monoclinic RbC$_2$O$_2$ [C2/m] | DFT (LDA) (remark: doubtful: it relaxed to a cell whose proportions differ from the given one's by over 8%) | atomic volume: 15.0 A^3/atom
hexagonal CoB [P6$_3$/mmc] | mBEEF | atomic volume: 7.9 A^3/atom [experimental value: CoB (Pnma): volume 7.86 Å³/atom (diffraction)]
monoclinic BeCd$_3$S$_2$Te$_2$ [Cm] | DFT-r2SCAN | atomic volume: 26.5 A^3/atom
orthorhombic Mg$_3$CdS$_4$ [Cmmm] | TPSS | atomic volume: 18.5 A^3/atom